PBE gives the (100) face of Co$_{2}$Ir in Immm, No. 71 (3.9-Å-thick slab) (remark: doubtful) a work function of 4.5 eV. PBE gives the (10$\bar{1}$1) face of mitrofanovite Pt$_{3}$Te$_{4}$ (3.5-Å-thick slab) a work function of 5.0 eV. PBE predicts that the neutral Hf vacancy in a sheet of hafnium ditelluride (simulation box of 36 atoms) has a work function of 5.1 eV. PBE gives a (001) film of LuBi (about 12 Å thick, with As for the outermost Bi) a work function of 3.7 eV. LDA gives a 2D form of carbon in R$\bar{3}$m, No. 166 (5 layers thick) (remark: doubtful) a work function of 4.5 eV. Experiment gives C (P63/mmc) a work function of 4.8 eV (film, 7 layers, Kelvin probe force microscopy in ultra-high vacuum). PBEsol gives the (0001) face of hcp germanium (5.0-Å-thick slab) a work function of 4.1 eV. In experiments on Ge (diamond, Fd-3m), the work function is 5 eV. optB88-vdW predicts that a 2D form of 1T-tantalum(IV) sulfide (4 layers thick) has a work function of 5.3 eV. Measurements on TaS2 (P-3m1) find a work function of 5.2 eV. LDA gives a (100) surface slab of As$_{2}$Co$_{2}$Th (around 8 Å in thickness, indices relative to the ordered structure's axes, outermost Co exchanged for Ru) a work function of 4.2 eV. PBE gives the (11$\bar{2}$0) face of ordered Sc$_{0.5}$In$_{0.5}$N in R$\bar{3}$m, No. 166 (4.9-Å-thick slab) a work function of 3.9 eV. PBEsol predicts that a (100) film of CaPd2As2 (about 9 Å thick (on the ordered crystal's own axes), with Si for the outermost As) has a work function of 4.1 eV. PBEsol predicts that the (10$\bar{1}$0) face of zirconium mononitride in P6$_{3}$/mmc, No. 194 (8.2-Å-thick slab) has a work function of 3.4 eV. In the lab, ZrN (Fm-3m) shows a work function of 3.9 eV. PBEsol predicts that the (100) tetragonal CeNi2Ge2 surface in I4/mmm (4.1 Å thick film) has a work function of 4.1 eV.